First-principles data

According to r2SCAN, ordered Hf$_{0.25}$Zr$_{0.5}$Ti$_{0.25}$O$_{2}$ [#8] (-3.6% [100] uniaxial strain) has a longest Ti bond length in the first coordination shell of 2.028 Å and an avg. transverse strain ε$_{T}$ of 1.218 %. According to PBE, CoNiGeSi [Pmn21] (-3.6% biaxial strain in the (001) plane, other dimensions held) (remark: doubtful) has a longest Co bond length in the first coordination shell of 2.758 Å. According to PET-OMAD-S+D3(BJ) (machine-learned potential), bismuth(I) bromide [#12] (remark: without LO-TO splitting) has a maximum zone-center phonon frequency (no LO-TO splitting) of 154 cm^-1. At the PBEsol level, Co1 Cu3 Pt3 [#44] (ε$_{biax}$ = +1.5% in the (001) plane) shows a density of states N(E) averaged over approximately E$_{F}$ ± 0.2 eV of 1.190 states/eV per atom, an electron spin polarization in an energy window around E$_{F}$ of -42.03 %, a highest spin moment of any atom of 1.744 Bohr magnetons, a total energy per atom referenced to zero strain of 4.438 meV/atom and a direction-averaged in-plane stress σ$_{ip}$ (positive for tension) of 3.860 GPa. At the PBEsol level, ordered NiGe$_{0.375}$Si$_{0.625}$ [#8] (-0.8% [010] uniaxial strain) shows an average volume per atom of 12.3 Å^3/atom. At the PET-OMat-S (machine-learned potential) level, Ge1 Ni6 Si2 [#174] shows a B$_{0}$ of 176 GPa. According to MACE-MPA-0 (machine-learned potential), ordered NbAs$_{0.125}$P$_{0.875}$ [#5] (+0.5% [100] uniaxial strain) has an average volume per atom of 15.8 Å^3/atom. At the PET-OMat-S (machine-learned potential) level, C6 Mg1 [#191] shows a formation enthalpy of 0.08 eV/atom. According to PBE, L12 Pt3Ga [Pm-3m] (+1.5% uniaxial strain along [001]) has a density of states N(E) averaged over approximately E$_{F}$ ± 0.2 eV of 0.691 states/eV per atom, an average Fermi velocity of 3.387 10⁵ m/s and a uniaxial tensile stress (negative in compression) of 2.766 GPa. According to PBEsol, ordered GaP$_{0.5}$Sb$_{0.5}$ [#25] has an average volume per atom of 24.0 Å^3/atom. At the r2SCAN level, anti-NiAs-type niobium(III) nitride (initialized in the P63/mmc phase) shows an average volume per atom of 10.7 Å^3/atom. Measurements on it find a volume of 10.55 Å³/atom (diffraction). At the LDA level, Ge1 O6 Sr2 Zr1 [#38] (remark: doubtful: it includes the strain energy of another functional's geometry) shows a formation enthalpy of -3.17 eV/atom. At the LDA level, N3 Nb1 Ti2 [#12] shows a lattice parameter a of 15.66 Å, a unit cell dimension b of 2.990 Å, a length of lattice vector c of 5.173 Å, a density of 6.701 g cm⁻³ and a mean nearest-neighbour distance of 2.103 Å. According to LDA, wurtzite cadmium(II) telluride (ε = +1% along [1$\bar{1}$00], all other strain components zero) has a hole effective mass (harmonic mean over directions) of 0.150 mₑ, a total energy per atom referenced to zero strain of 0.683 meV/atom and a uniaxial tensile stress (negative in compression) of 0.651 GPa. In experiments on unstrained CdTe (zincblende, F-43m), the hole mass is 0.63 m_e (300 K). At the PBEsol level, ordered Mg$_{0.4}$Zn$_{0.6}$S$_{0.8}$Se$_{0.2}$ [#160] shows a Debye characteristic temperature from elastic data of 318.0 K. According to TPSS, Hg1 N1 Sb1 Ti1 [#156] (remark: doubtful) has a density of states N(E) averaged over approximately E$_{F}$ ± 0.2 eV of 0.121 states/eV per atom.